crystal  space group  case  theory  average volume per atom [Å3/atom]  observed
Zn$_3$HgTe$_4$  #156  +1.5% biaxial strain in the (11-20) plane  r²SCAN  30.8  -
Al$_2$InB$_2$N$_5$  #160  -  GGA-PBEsol  9.5  -
Hg-1223 (Cu$_3$Ca$_2$Ba$_2$HgO$_8$)  -  +2.4% uniaxial strain along [100]  r²SCAN  15.1  -
TiZrPb$_2$O$_6$  #99  -  GGA-PBE  14.3  -
CuAuBr$_2$  #160  at 1.5 GPa  SevenNet-0 (machine-learned potential)  24.9  -
NiPt  #59  -  SevenNet-l3i5 (machine-learned potential)  13.3  -
hexagonal InNi$_2$  -  at 6 GPa  GGA-PBEsol  13.0  InNi2 (P63/mmc) at ambient pressure: volume = 13.56 Å³/atom (diffraction)
Pt2SSeTe2  P3m1  -  PBE+D3(BJ)  21.4  -